Simulation summary

| Formula | Space group | Method | Remark | ΔE_f [eV/atom] | experiment |
|---|---|---|---|---|---|
| Rh2CuGa | Fm-3m | HSE06 | doubtful: it includes the strain energy of another functional's geometry | -0.5 | - |
| MoSi2-type Ti2Pd | I4/mmm | r2SCAN+SOC | - | -0.5 | - |
| CoPtSi2 | Pmn2_1 | PBEsol | - | -0.7 | - |
| Ga5AlP6 | P3m1 | PBEsol | - | -0.4 | - |
| MgAg2Zn | P4/mmm | TM | - | -0.1 | - |
| zinc diarsenide (ZnAs2) | P-3m1 | LDA | - | 0.1 | ZnAs2 (P21/c): formation enthalpy = -41.8 kJ/mol (single crystal, 298.15 K) |
| Sr3In2As4 | C2/m | HSE06 | - | -0.9 | - |
| SrLiIn4Pd2 | Immm | SG4 | - | -0.5 | - |
| SnGe3Se2Te2 | Cm | PET-OMat-S (machine-learned potential) | - | -0.2 | - |
| Hf2RuRh | Fm-3m | PET-OMat-S (machine-learned potential) | - | -0.8 | - |
| AuBO2 | Cc | PBEsol | - | -1.4 | - |
| TiAl5 | R-3c | r2SCAN+SOC | doubtful: it includes the strain energy of another functional's geometry | -0.2 | - |
| Ca2ZrPbO6 | R3 | PBEsol | - | -2.6 | - |
| Ni2Al2Ge | P-3m1 | PBEsol | - | -0.5 | - |
| CdHgC4N4Se4 | I-4 | MACE-MPA-0 (machine-learned potential) | - | 0.2 | - |
| Ta5Al | Cmmm | HSE06 | - | -0.1 | - |
| Hg4SSe3 | Cm | r²SCAN | - | -0.2 | - |
| calcium carbonate (CaCO3) | Ama2 | SevenNet-l3i5 (machine-learned potential) | - | -2.2 | CaCO3 (marble (calcite), R-3c): formation enthalpy = -1207 kJ/mol (298 K) |
| RbRhTe2 | R-3m | PBEsol | - | -0.6 | - |
| PNO | P3_2 | RPA@r2SCAN | - | -1.1 | PNO (alloy, I-42d): formation enthalpy = -371.7 kJ/mol (298 K, high-temperature solution calorimetry in sodium molybdate melt) |
| PtIr3Ge2Si2 | Amm2 | PBEsol | - | -0.4 | - |
| alpha-vanadium(V) oxide | Pmmn | HSE06+D3(BJ) | - | -2.3 | formation enthalpy = -373 kcal/mol (298 K) |
| YIr4In | F-43m | PET-OMat-S (machine-learned potential) | - | -0.4 | - |
| GaAlIn2PAs3 | Pmm2 | WC | - | -0.3 | - |